Calculated properties

Within DFT (PBEsol), CsKSe [C2/m] (on the lattice of CsTlSe) is found to have a static dielectric constant of 6.1.

Within HSE12s, SbInSe₃ [R3c] is found to have a volume of 28.8 Å³ per atom.

cobalt disilicide (CoSi₂) [I4/mcm] was studied in DFT (PBEsol), where its density of states within about 0.4 eV of the Fermi level equals 0.356 states/eV per atom and its highest zone-centre vibration of the computed cell equals 435.0 cm⁻¹.

LaRuSi [P4/nmm] was studied in PET-OMAD-S (machine-learned potential), where its volume equals 20.9 Å³ per atom. Experiment gives it a volume of 20.92 Å³/atom (diffraction).